Simulation summary

At the SevenNet-l3i5 (machine-learned potential) level, orthorhombic SnC (tin carbide) (Pnnm, #58) shows a volume of 18 Å^3/atom.
At the DFT (PBE) level, orthorhombic Al3AsSb2 (Imm2, #44) ((001) in-plane biaxial strain of -3%, no out-of-plane cell relaxation) (remark: doubtful) shows a mean electronic dielectric constant ε∞ of 11.01.
At the r2SCAN meta-GGA level, spinel ZnCr2S4 (Fd-3m) (-0.5% uniaxial strain along [001]) shows a net spin moment of 0.9 μ_B/atom. As measured, unstrained ZnCr2S4 (Fd-3m) has a saturation moment per atom of 0.8571 μB (single crystal, in a saturating field, 1.5 K, pulsed-field magnetisation).
At the PET-OMat-S (machine-learned potential) level, A15 Mo3Os (ε_biax = +1.2% in the (001) plane) shows a strain energy of 6.371 meV per atom and a direction-averaged in-plane stress σip (positive for tension) of 5.592 GPa.
At the DFT (PBEsol) level, hexagonal MgS (magnesium sulphide) (P63mc, #186) (ε_biax = +2% in the (0001) plane) (remark: without LO-TO splitting) shows a highest optical phonon frequency at Γ of 403 cm-1. In experiments on unstrained MgS (Fm-3m), the highest zone-centre phonon is 240 cm⁻¹ (infrared spectroscopy).
At the MACE-MPA-0+D3(BJ) (machine-learned potential) level, B4 magnesia (under uniaxial strain of -1.6% in the [1-100] direction) shows a lowest ω_opt(Γ) (< 0 if imaginary) of 173.2 cm-1.
According to DFT-LDA, 2H-SSeW (P63mc, #186) (ε_biax = -2% in the (0001) plane) has a me* of 0.39 m₀.
According to PET-OMat-S+D3(BJ) (machine-learned potential), trigonal Al2As3Ga4P3 (P3m1, #156) has a Voigt–Reuss–Hill shear modulus of 42.68 GPa, a VRH Young's modulus of 107.5 GPa, a single-crystal elastic constant C11 of 136.0 GPa, a single-crystal elastic constant C12 of 51.04 GPa, a single-crystal elastic constant C13 of 33.52 GPa and a single-crystal elastic constant C33 of 162.0 GPa.